Simulation summary

DFT (PBEsol) run on Pt8Ge3Si5 (Pm, no. 6), +1% (001) biaxial strain finished: V/N = 15.6 Å^3/atom
DFT (PBE) run on Rb2CdHfSe4 (P-6m2, no. 187), +0.75% (0001) biaxial strain finished: V/N = 36.3 Å^3/atom
PET-OMat-S (machine-learned potential) run on Ru6GeSi (P4/mmm, no. 123) finished: V/N = 13.9 Å^3/atom
MACE-MPA-0 (machine-learned potential) run on monoclinic cupric fluoride (remark: not the ground state) finished: V/N = 12.3 Å^3/atom; vs experiment: volume 11.45 Å³/atom (diffraction)
DFT-LDA run on RuCu (Cmmm, no. 65) finished: V/N = 12.5 Å^3/atom
PET-OMAD-S (machine-learned potential) run on ZnWO4 (F-43m) finished: V/N = 25.8 Å^3/atom; vs experiment: ZnWO4 (P2/c): volume 11.07 Å³/atom (293 K, diffraction)
SevenNet-l3i5 (machine-learned potential) run on In2Ga3As5 (C2) finished: V/N = 26.0 Å^3/atom
DFT (PBE) run on Pb6S3Se2Te (P4/mmm), at 1 GPa finished: V/N = 29.5 Å^3/atom
SevenNet-l3i5 (machine-learned potential) run on Ag2InGaTe4 (Aem2) finished: V/N = 33.6 Å^3/atom
r2SCAN meta-GGA run on ZrVTi2Si4 (Pmm2, no. 25) finished: V/N = 15.4 Å^3/atom
Stillinger-Weber (force field) run on wurtzite cadmium(II) selenide, -0.75% (0001) biaxial strain finished: V/N = 27.4 Å^3/atom; vs experiment: unstrained CdSe (P63mc): volume 28.05 Å³/atom (diffraction)
PBE+D3(BJ) run on TiMoS4 (P-6m2, no. 187) finished: V/N = 17.7 Å^3/atom